hexagonal mercury(II) oxide, mercury-site palladium (Pd$_\text{Hg}$), 1/12 substitution | DFT (LDA) (remark: doubtful: it includes the strain energy of another functional's geometry) | substitution energy E$_{sub}$ 0.95 eV
IrRu(110) [#141], 9.4-Å-thick slab | DFT-r2SCAN | E$_{vac}$ − E$_F$ 4.80 eV
ordered W$_{0.5}$Mo$_{0.5}$SSe [#26] | HSE12 | theoretical E$_{gap}$ 1.61 eV [experimental value: W0.5Mo0.5SSe (alloy, P63/mmc): optical gap 1.74 eV (nanostructure, UV-Vis absorbance)]
Cr3Si-type Nb$_3$Si, niobium-site lithium (Li$_\text{Nb}$), 1/24 substitution | DFT-r2SCAN | density of states N(E) averaged over approximately E$_F$ ± 0.4 eV 0.870 states/eV per atom
MoZrSe$_3$Te [#156], selenium-site chlorine (Cl$_\text{Se}$) (site 2 of 3), 1/12 substitution | DFT (LDA) | density of states N(E) averaged over approximately E$_F$ ± 0.4 eV 0.592 states/eV per atom
GaB$_3$N$_2$P$_2$ [#8] | DFT-HSE06 | density of states N(E) averaged over approximately E$_F$ ± 0.4 eV 0.096 states/eV per atom
AlTi$_4$SiC$_2$ [#187], neutral carbon self-interstitial (C$_\text{i}$), periodic cell with 32 atoms | DFT-r2SCAN | density of states N(E) averaged over approximately E$_F$ ± 0.4 eV 0.416 states/eV per atom
barium titanium selenide(11$\bar{2}$0) [#156], 4.5-Å-thick slab | DFT-HSE06 | theoretical E$_g$ (direct) 2.619 eV [experimental value: bulk BaTiSe3 (P31c): band gap 0.2 eV (lowest absorption edge in polarised infrared transmission)]
AuNi(001) [#129], 20.8-Å-thick slab | r²SCAN+rVV10 (remark: doubtful) | surface energy γ 1.32 J m-2
Y3Pd2Ga3Ge [P-62m], (10-10) surface, 12.7 Å film | DFT-r2SCAN | density of states N(E) averaged over approximately E$_F$ ± 0.2 eV 0.455 states/eV per atom
Pb2CdSn2S5 [R-3m] | DFT-PBEsol (remark: without LO-TO splitting) | maximum zone-center phonon frequency (no LO-TO splitting) 239 cm^-1
CuAg$_2$(110) [#129], 8.0-Å-thick slab | DFT-PBEsol | E$_{vac}$ − E$_F$ 4.55 eV
CaB$_2$SnO$_6$ [#148] | DFT-PBEsol | low-frequency dielectric constant 9.2
PtHfSc [#62], platinum-site iron (Fe$_\text{Pt}$), 1/8 substitution | DFT-r2SCAN | substitution energy E$_{sub}$ 3.22 eV
Pt2AuCu9 [P4/mmm], neutral Pt vacancy, 48-atom cell | r²SCAN+SOC | density of states N(E) averaged over approximately E$_F$ ± 0.4 eV 0.327 states/eV per atom
Al$_9$Mn$_3$Si [#194], manganese-site vanadium, 1/6 substitution | AM05 (remark: doubtful: the moment doesn't fit the electron count, so bands are partly filled on this k-mesh) | total magnetization of the cell 3.36 μ_B | maximum spin magnetic moment on a single atom 1.058 μ_B